cubic V-Ru-Rh-Zn compound VRuRhZn [#216] | r²SCAN+SOC | ΔE_f: -0.45 eV per atom
RbGaF3 [P-1] | LAK (remark: doubtful: it includes the strain energy of another functional's geometry) | ΔE_f: -2.90 eV per atom
CaScPt2Ga2 [P-3m1] | PET-OMAD-S (machine-learned potential) | ΔE_f: -0.96 eV per atom
WReTe4 [P-1] | r²SCAN+D3(BJ) | ΔE_f: -0.09 eV per atom
PdPtGe [I-4m2] | HSE06 hybrid DFT (remark: doubtful: it includes the strain energy of another functional's geometry) | ΔE_f: -0.59 eV per atom
monoclinic Ge1 S1 Se1 Sn1 [#11] | SCAN (remark: doubtful: it includes the strain energy of another functional's geometry) | ΔE_f: -0.32 eV per atom
rhombohedral potassium indium chloride KInCl3 [#148] | HSE06 hybrid DFT | ΔE_f: -1.53 eV per atom
tetragonal Mg-Pd-Cu compound Mg5PdCu4 [#123] | PET-OMat-S (machine-learned potential) | ΔE_f: -0.22 eV per atom
orthorhombic titanium iridium germanide TiIrGe [#62] | r²SCAN+rVV10 (remark: doubtful: it includes the strain energy of another functional's geometry) | ΔE_f: -0.79 eV per atom
monoclinic As1 Ga4 In4 N7 [#6] | DFT-LDA (remark: doubtful: it includes the strain energy of another functional's geometry) | ΔE_f: -0.27 eV per atom
Hf2Ta3Si4 [P21/c] | HSE06 hybrid DFT (remark: doubtful: it includes the strain energy of another functional's geometry) | ΔE_f: -0.86 eV per atom
monoclinic Ag2 S1 Te2 [#12] | HSE06 hybrid DFT (remark: doubtful: it includes the strain energy of another functional's geometry) | ΔE_f: -0.01 eV per atom
tetragonal As1 Ba4 P1 [#123] | DFT (PBEsol) | ΔE_f: -0.89 eV per atom
Ti5Ru4Ga [P4/mmm] | PET-OMat-S (machine-learned potential) | ΔE_f: -0.66 eV per atom
hexagonal C1 Hf1 Nb1 Sn1 [#186] | r²SCAN+SOC (remark: doubtful: it includes the strain energy of another functional's geometry) | ΔE_f: -0.68 eV per atom
Ba4Ag2O [P21/m] | BEEF-vdW (remark: doubtful: it includes the strain energy of another functional's geometry) | ΔE_f: -0.94 eV per atom
tetragonal Mo-Ni compound MoNi2 [#139] | DFT-LDA (remark: doubtful: it includes the strain energy of another functional's geometry) | ΔE_f: -0.02 eV per atom
orthorhombic Ti-Ta-Ru compound Ti2TaRu3 [#65] | DFT (PBEsol) | ΔE_f: -0.61 eV per atom
monoclinic zirconium tin telluride ZrSnTe4 [#10], two-dimensional crystal, thickness 1 layer | r²SCAN+D3(BJ)-ATM | ΔE_f: -0.49 eV per atom
Pd3Se4 [C2/m] | rMS-RPBEl (remark: doubtful: it includes the strain energy of another functional's geometry) | ΔE_f: -0.21 eV per atom
orthorhombic Ni-Yb compound NiYb [#62] | PET-OMat-S (machine-learned potential) (remark: doubtful: it relaxed to a cell whose proportions differ from the given one's by over 8%) | ΔE_f: -0.53 eV per atom [expt.: formation enthalpy = -56 kJ/mol (direct reaction calorimetry)]
tetragonal C2 N1 Ti6 [#136] | DFT-LDA (remark: doubtful: it includes the strain energy of another functional's geometry) | ΔE_f: -1.00 eV per atom
tetragonal Rh-Pt-Al compound RhPt4Al5 [#83] | optPBE-vdW (remark: doubtful: it includes the strain energy of another functional's geometry) | ΔE_f: -0.93 eV per atom
tetragonal La-Rh-Pd-Ga compound LaRhPdGa2 [#129] | HSE06 hybrid DFT (remark: doubtful: it includes the strain energy of another functional's geometry) | ΔE_f: -1.01 eV per atom
KLaHfZrO6 [Cm] | r2SCAN meta-GGA | ΔE_f: -3.43 eV per atom
orthorhombic niobium vanadium carbide NbVC [#62] | BLYP (remark: doubtful: it includes the strain energy of another functional's geometry) | ΔE_f: -0.47 eV per atom
monoclinic Br2 Hf1 S2 [#12], two-dimensional crystal, thickness 1 layer | PET-OMat-S+D3(BJ) (machine-learned potential) | ΔE_f: -1.34 eV per atom
tetragonal magnesium lanthanum rhodium silicide MgLaRhSi2 [#119] | vdW-DF3-opt1 (remark: doubtful: it includes the strain energy of another functional's geometry) | ΔE_f: -0.75 eV per atom
monoclinic titanium niobium cobalt silicide TiNbCoSi2 [#12] | DFT (PBEsol) | ΔE_f: -0.82 eV per atom
CoMoAs2 [P63/mmc] | OFR2 (remark: doubtful: it includes the strain energy of another functional's geometry) | ΔE_f: -0.32 eV per atom
monoclinic magnesium hafnium zirconium nitride MgHfZr3N5 [#8] | r2SCAN meta-GGA (remark: doubtful) | ΔE_f: -1.90 eV per atom
monoclinic Cd4 Mg1 S3 Se1 Te1 [#8] | DFT (PBEsol) | ΔE_f: -0.66 eV per atom